1. Zr2Ag2ZnF14 (space group C2/m): hybrid DFT (HSE06) calculated lowest direct bandgap 1.381 eV
2. C6H4F8N2O6 (space group P-1), +0.8% biaxial strain in the (100) plane: HSE06+D3 calculated lowest direct bandgap 6.397 eV, energy relative to the unstrained structure -0.262 meV/atom, average in-plane stress (tensile positive) 0.227 GPa
3. C8H6Te2 (space group P21/c): r2SCAN+D3(BJ) calculated lowest direct bandgap 2.129 eV
4. Sn4Se5S3 (space group Pm): DD-RSH-CAM+SOC calculated lowest direct bandgap 1.496 eV
5. Bi2Se2Te (space group R3m), +1% biaxial strain in the (0001) plane: HSE06+D3 calculated lowest direct bandgap 0.747 eV, energy relative to the unstrained structure 1.525 meV/atom, average in-plane stress (tensile positive) 0.801 GPa [measured: unstrained Bi2Se2Te (alloy, R-3m): band gap 0.25 eV (ARPES at 10-80 K)]
6. MgZn3STe3 (space group Amm2), -2% uniaxial strain along [100]: evGW0@r2SCAN calculated lowest direct bandgap 1.713 eV
7. Cs6O2ClBr (space group Cmmm), with the lattice vectors of Rb6O2ClBr: hybrid DFT (HSE06) calculated lowest direct bandgap 2.023 eV
8. Ag2ZnSnS3Te (space group Cm), +4.5% shear strain between [100] and [010]: DFT (r2SCAN) calculated lowest direct bandgap 0.326 eV
9. PdO2F2 (space group P-1): hybrid DFT (HSE06) calculated lowest direct bandgap 2.105 eV
10. monoclinic Ag2CO3, uniaxial strain ∥ [100]: -0.75%: DD-r2SCANH calculated lowest direct bandgap 3.296 eV
11. CS2 (space group P42/mnm), (001) plane strained biaxially by +2.25%: DD-RSH-CAM calculated lowest direct bandgap 6.051 eV
12. Ba3SrPb2O8 (space group Amm2): LAK calculated lowest direct bandgap 2.002 eV
13. YGaI2Cl2 (space group P-1), (001) plane strained biaxially by +2%: TM calculated lowest direct bandgap 1.862 eV
14. SiGe (space group P3m1): hybrid DFT (HSE06) calculated lowest direct bandgap 1.334 eV, hole effective mass m_h* harmonically averaged over directions 0.183 m_e
15. LiGaSnSe4 (space group I-4): GW (G0W0@HSE06) calculated lowest direct bandgap 3.071 eV
16. Ge4Zn2O4Br3Cl (space group P1), pressure: 2 GPa: GW (G0W0@HSE06) calculated lowest direct bandgap 3.735 eV